First-principles data

clathrate-I Ba4Au3Ge20 was studied in r2SCAN, where its principal EFG component V_zz at the Au site equals -3.83 ×10²¹ V/m², its EFG asymmetry parameter η at the Au site equals 0.00, its absolute value of eQV_zz/h at the gold nucleus equals 50.6 MHz and its highest ν_NQR(Au) equals 25.3 MHz.

Within r2SCAN, VNiPt (Pmmm) is found to have a principal EFG component V_zz at the Pt site of 10.9 ×10²¹ V/m² and an EFG asymmetry parameter η at the Pt site of 0.71.

Holes in Heusler LiAg2In was studied in HSE06 + spin-orbit coupling, where its 900 K Seebeck coefficient when doped to 1e+18 carriers per cubic centimeter equals 1 uV/K, its 900 K Seebeck coefficient when doped to 1e+19 carriers per cubic centimeter equals 1 uV/K, its 900 K Seebeck coefficient when doped to 1e+20 carriers per cubic centimeter equals 1 uV/K and its 900 K Seebeck coefficient when doped to 1e+21 carriers per cubic centimeter equals 1 uV/K.

the HfSi (111)–Zn (0001) interface was studied in r2SCAN+rVV10, where its work of adhesion W_ad (at most 2γ_metal) equals 1.02 J/m2.

K2MnS2 (Ibam) was studied in r2SCAN + spin-orbit coupling, where its magnetic anisotropy constant K equals 0.0061 MJ/m³.

Sr3Pt2Si4 (C2/m) was studied in r2SCAN, where its principal EFG component V_zz at the Pt site equals -28.5 ×10²¹ V/m² and its EFG asymmetry parameter η at the Pt site equals 0.72.

HfTi3Fe2 (P4/mmm) was studied in r2SCAN, where its mean spins by Hirshfeld partitioning (Fe) equals 1.35 μB.

Nb on Ti's site in TiGeO4 (P21/c) (in the growth that favours it most) was studied in r2SCAN with HSE06 band edges (remark: further charges may be stable), where its defect formation energy with E_F halfway between the VBM and CBM equals -0.74 eV.

Within HSE06, As_i in Ga4AsP3 (P-43m) (remark: further charges may be stable) is found to have a charge-state transition level (-1/+1) referenced to the VBM of 1.15 eV and a charge-state transition level (-1/+1) under the CBM of 0.79 eV.

Within r2SCAN with HSE06 band edges, La_Ti in monoclinic La2Ti2O7 (site 2a at 0.47 0.09 0.38, in the growth that favours it most) (remark: further charges may be stable) is found to have a defect formation energy with E_F halfway between the VBM and CBM of 1.72 eV.

V_Bi[0] in half-Heusler MgNiBi (Bi-rich) was studied in r2SCAN, where its unrelaxed formation energy E_f equals 3.28 eV.

Within r2SCAN, SrZnPu2N4 (Cmcm) is found to have a Pu local moment of 3.67 μ_B.

La5AuZn4 (P4/mmm) was studied in r2SCAN, where its principal EFG component V_zz at the Au site equals -5.94 ×10²¹ V/m², its EFG asymmetry parameter η at the Au site equals 0.00, its absolute value of eQV_zz/h at the gold nucleus equals 78.5 MHz and its highest ν_NQR(Au) equals 39.3 MHz.

Within r2SCAN, Ag2HgOCl2 (Cmc21) is found to have a principal EFG component V_zz at the Hg site of -59.9 ×10²¹ V/m², an EFG asymmetry parameter η at the Hg site of 0.03, an absolute value of eQV_zz/h at the mercury nucleus of 561 MHz and a highest ν_NQR(Hg) of 280 MHz.

Ca2SnN (P21/m) was studied in r2SCAN, where its heat of formation equals -0.82 eV/atom.

The 197Au Mössbauer spectrum of Y5Au2Sn (I4/mcm) was studied in r2SCAN, where its Au quadrupole splitting equals 1.28 mm/s, its principal EFG component V_zz at the Au site equals 11.9 ×10²¹ V/m² and its EFG asymmetry parameter η at the Au site equals 0.24.

Within r2SCAN + spin-orbit coupling, NaRuF6 (R-3) is found to have an orbital contribution to the Ru magnetic moment with spins oriented along [−0.05 −0.05 1] of -0.029 μ_B, an orbital contribution to the F magnetic moment with spins oriented along [−0.05 −0.05 1] of 0.004 μ_B, an orbital contribution to the Ru magnetic moment with spins oriented along [−0.09 1 0] of -0.030 μ_B and an orbital contribution to the F magnetic moment with spins oriented along [−0.09 1 0] of 0.004 μ_B.

Within r2SCAN + spin-orbit coupling, Co3NiAl4 (P4/mmm) is found to have a magnetocrystalline anisotropy (MCA) of 0.0080 meV per magnetic atom.

The 197Au Mössbauer spectrum of Ba2AuIn7 (P-4m2) was studied in r2SCAN, where its Au quadrupole splitting equals -0.98 mm/s, its principal EFG component V_zz at the Au site equals -9.23 ×10²¹ V/m² and its EFG asymmetry parameter η at the Au site equals 0.00.

Cs2Hg2SnCl4 (I4/mmm) was studied in r2SCAN+rVV10, where its absolute value of eQV_zz/h at the mercury nucleus equals 354 MHz and its highest ν_NQR(Hg) equals 177 MHz.

Within HSE06 + spin-orbit coupling, Ca2Sb2S5 (P21/c) is found to have a Seebeck coefficient along the most conductive principal axis at 900 K without doping of -889 uV/K and a 900 K undoped thermopower along the axis of second-highest σ of 1015 uV/K.

ZnFeIrO6 (P-31c) was studied in r2SCAN+U, where its principal EFG component V_zz at the Ir site equals -8.00 ×10²¹ V/m², its EFG asymmetry parameter η at the Ir site equals 0.66, its absolute value of eQV_zz/h at the iridium nucleus equals 158 MHz and its highest ν_NQR(Ir) equals 84.5 MHz.

Within r2SCAN + spin-orbit coupling, Ga2Te2Se (Cc) is found to have an intrinsic conductivity per relaxation time σ/τ at 600 K along the least conductive axis of 7.3e-06 ×10¹⁸ per Ω m s.

K2Ce(PO4)2 (I41/amd) (on the r2SCAN structure) was studied in G0W0@r2SCAN, where its calculated min. direct gap equals 3.74 eV. Experimentally, K2Ce(PO4)2 (P21/c) has a band gap of 2.46 eV (optical absorption).